## GaHgI in P3m1
r2SCAN+rVV10 results
atomic volume: 31.4 Å³ per atom

## Ni₂FeMn₃ in P4/mmm
HSE06 hybrid DFT results
remark: doubtful: it relaxed to a cell whose proportions differ from the given one's by over 8%
atomic volume: 13.5 Å³ per atom

## YBa in P6₃/mmc
PET-MAD-S 1.6 (machine-learned potential) results
atomic volume: 41.2 Å³ per atom

## InKC₂O₆ in R3̄
DFT (PBEsol) results
atomic volume: 13.2 Å³ per atom

## HgBiSbF8 in Cm
PET-MAD-S 1.6 (machine-learned potential) results
atomic volume: 15.7 Å³ per atom

## Ag₃Ga in P6̄m2
HSE06 hybrid DFT results
atomic volume: 17.4 Å³ per atom

## Al4P2AsSb in Amm2, +0.75% biaxial strain in the (001) plane
PET-OMAD-S (machine-learned potential) results
atomic volume: 23.2 Å³ per atom

## Cu₂MgSiS₂Se₂ in Fmm2
DFT (PBEsol) results
atomic volume: 19.8 Å³ per atom

## ScZrRh6 in P4/mmm
r2SCAN meta-GGA results
atomic volume: 15.0 Å³ per atom

## ZnRhV in P4/nmm
HSE06 hybrid DFT results
atomic volume: 13.5 Å³ per atom

## Ti₃ZrS₈ in R3̄m, under 6 GPa pressure
optB88-vdW results
atomic volume: 18.5 Å³ per atom

## RbO₂Cl in Cmcm
r2SCAN+D4 results
atomic volume: 19.6 Å³ per atom

## Hg₄S₃Te in Amm2
DFT-LDA results
atomic volume: 26.9 Å³ per atom

## In₂Ga₂AsSb₃ in R3m
HSE03 results
atomic volume: 30.7 Å³ per atom

## Nb₃Ta₂ in Fmmm
MACE-MPA-0 (machine-learned potential) results
atomic volume: 18.3 Å³ per atom

## Sr2Sb2O2S3 in C2/m
r2SCAN meta-GGA results
atomic volume: 22.0 Å³ per atom

## Pb₂Zn₂AsP₂Sb in C2
DFT-LDA results
atomic volume: 25.9 Å³ per atom

## Al₃InP₂As₂ in Amm2
DFT-LDA results
atomic volume: 22.3 Å³ per atom

## CaO in P6₃/mmc
PET-MAD-S 1.6 (machine-learned potential) results
atomic volume: 13.8 Å³ per atom
measured: CaO (Fm-3m): volume = 13.94 Å³/atom (298 K, diffraction)

## NaGaAs in C2/m, -3% biaxial strain in the (001) plane
DFT-LDA results
atomic volume: 21.6 Å³ per atom

## In₅Al₂As₄Bi₃ in R3m
SevenNet-l3i5 (machine-learned potential) results
atomic volume: 32.3 Å³ per atom

## cubic Cu₃N, -1.5% uniaxial deformation along [111]
DFT (PBEsol) results
atomic volume: 13.5 Å³ per atom
measured: unstrained Cu3N (Pm-3m): volume = 13.87 Å³/atom (diffraction)

## BiAgOSe in P4/nmm, -3% equibiaxial strain in (110)
DFT-LDA results
atomic volume: 17.6 Å³ per atom

## Ir₂RhTa in P4/mmm
r2SCAN meta-GGA results
atomic volume: 14.7 Å³ per atom

## Al₃SiCN₃ in Pm
PET-OMat-S (machine-learned potential) results
atomic volume: 10.6 Å³ per atom

## Pb5HgSe3Te3 in P3m1
DFT-LDA results
atomic volume: 28.5 Å³ per atom

## PdRh₅ in P4/mmm
DFT (PBEsol) results
atomic volume: 13.7 Å³ per atom

## GeSi7C2 in R3m, at 4 GPa
HSE12s results
atomic volume: 15.7 Å³ per atom

## ZnK₂RbCsSb₂ in R3m
PBEsol+U results
atomic volume: 45.6 Å³ per atom

## La2AlIn3Te6 in Cm
DFT (PBEsol) results
atomic volume: 32.7 Å³ per atom

## Sc₄GaN₅ in I4/m
DFT (PBEsol) results
atomic volume: 10.9 Å³ per atom

## SrGa2B2N in I4/mmm
r2SCAN meta-GGA results
atomic volume: 13.5 Å³ per atom